{"formula": "NbWS4", "sg": "Cm", "case": "two-dimensional (2D) nanosheet, thickness 1 layer", "xc": "PBE+D3(BJ)", "cleaving energy [J/m²]": 0.61}
{"formula": "TiSiC2", "sg": "P3m1", "case": "P_{C} center (site 2 of 6), on 1 of 18 sublattice sites", "xc": "WC", "net spin magnetisation per cell [Bohr magnetons]": 0.998, "largest atomic spin magnetic moment [Bohr magnetons]": 0.113}
{"formula": "WMoTe4", "sg": "P-6m2", "xc": "PBE+D3(BJ)", "unit-cell parameter a [Å]": 3.498, "lattice constant c [Å]": 13.71}
{"formula": "ZnCd3O4", "sg": "P-43m", "xc": "HSE06", "calculated bandgap [eV]": 1.22, "measured": "ZnCd3O4 (alloy, Fm-3m): optical gap = 2.8 eV"}
{"formula": "Zr2GeSiO8", "sg": "I-4", "case": "Si_{i}^0 center, 24-atom cell, chemical potentials of the pure elements", "xc": "r2SCAN+rVV10", "remark": "doubtful: it includes the strain energy of another functional's geometry", "defect formation enthalpy ΔHf [eV]": 4.52}
{"formula": "MgSn3O4", "sg": "Pmm2", "case": "two-dimensional (2D) nanosheet, thickness 1 layer", "xc": "HSE06@PBE", "remark": "doubtful", "electron affinity (EA) [eV]": 2.51}
{"formula": "LaYNb2O8", "sg": "C2", "case": "H substituting for O (site 4 of 4), 1 in 16", "xc": "vdW-DF2", "net spin magnetisation per cell [Bohr magnetons]": 1, "largest atomic spin magnetic moment [Bohr magnetons]": 0.636}
{"formula": "Li4Cd2PbSn", "sg": "R-3m", "case": "V_{Sn}^0 center, 32-atom cell, chemical potentials of the pure elements", "xc": "PET-OMAD-S (machine-learned potential)", "defect formation enthalpy ΔHf [eV]": 1.10}
{"formula": "Co2Ni2CuPd3", "sg": "Pmm2", "xc": "PBEsol", "net magnetic moment μ [μ_B/atom]": 0.73}
{"formula": "L12 Pt3Cd(111) slab", "case": "t_film = 9.2 Å", "xc": "r²SCAN", "DOS within ~0.2 eV of EF [states/eV per atom]": 0.990}
{"formula": "Mg3FeF8", "sg": "Cmmm", "case": "V_{F}^0 center (site 1 of 3), 24 atoms/cell", "xc": "HSE06", "remark": "doubtful", "calculated widest DOS gap near the Fermi level EF [eV]": 1.826}
{"formula": "SnSe", "case": "(110)-oriented film, thickness: approx. 11 Å", "xc": "PW91", "remark": "doubtful: the k-mesh, or the interpolation on it, may be too coarse", "electron work function [eV]": 4.07}
{"formula": "Mg7Li", "sg": "P-6m2", "case": "Pb substituting for Mg (site 2 of 3), 1 in 21", "xc": "r2SCAN+rVV10", "remark": "doubtful: it includes the strain energy of another functional's geometry", "ΔE_sub [eV]": -0.40}
{"formula": "NbMoSe4", "sg": "Pmma", "xc": "PBE+D3(BJ)", "unit-cell parameter a [Å]": 12.51, "unit-cell edge length b [Å]": 3.348, "lattice constant c [Å]": 5.810, "density [g/cm3]": 6.892, "nearest-neighbor distance averaged over all atoms [Å]": 2.548, "avg. interlayer spacing [Å]": 6.253}
{"formula": "CaBe2CS(11-20) slab", "sg": "P3m1", "case": "t_film = 6.9 Å", "xc": "WC", "ionization potential (IP) [eV]": 3.31}
{"formula": "Ta2NbSi6", "sg": "C222", "xc": "r2SCAN+rVV10", "DOS within ~0.4 eV of EF [states/eV per atom]": 0.295}
{"formula": "Pd5InAs", "sg": "P4/mmm", "case": "Co_{Pd} center (12-fold site), on 1 of 20 sublattice sites", "xc": "PBEsol", "unit-cell parameter a [Å]": 3.980, "lattice constant c [Å]": 6.945, "doped-site bond distance d_avg, averaged over the 12 nearest neighbours [Å]": 2.791, "per-atom volume change ΔV/V0 [%]": -0.696}
{"formula": "marcasite FeS2", "case": "S_{Fe}^0 center, S-rich limit, 24-atom supercell", "xc": "MACE-MPA-0+D3(BJ) (machine-learned potential)", "defect formation enthalpy ΔHf [eV]": 2.25}
{"formula": "LaSnPb2", "sg": "P4/mmm", "xc": "revPBE", "remark": "doubtful: it includes the strain energy of another functional's geometry", "LaSn3–LaPb3 mixing energy (Pm-3m endmembers as reference) [meV atom⁻¹]": 6.443}
{"formula": "SC16 GaAs", "case": "Si_{As} center, on 1 of 16 sublattice sites", "xc": "LDA", "unit-cell parameter a [Å]": 6.876, "doped-site bond distance d_avg, averaged over the 4 nearest neighbours [Å]": 2.414, "per-atom volume change ΔV/V0 [%]": -0.638}
{"formula": "B2 MgSc", "sg": "Pm-3m", "case": "(110) surface, 10.1 Å film", "xc": "LDA", "electron work function [eV]": 3.92}
{"formula": "WTeO6", "sg": "R-3", "case": "W_{Te}^0 center, biaxial ε∥ = +1%, (0001) plane in the ordered lattice's basis, cell size 32 atoms, μi at pure-element values", "xc": "PBE", "defect formation enthalpy ΔHf [eV]": -5.44}
{"formula": "TlGaSe2(100) slab", "sg": "I4/mcm", "case": "t_film = 11.7 Å", "xc": "PBEsol", "remark": "doubtful: it includes the strain energy of another functional's geometry", "surface energy γ [J/m²]": 0.25}
{"formula": "InGaAl2S6", "sg": "Pm", "xc": "PBEsol", "formation energy from the elements [eV per atom]": -0.80}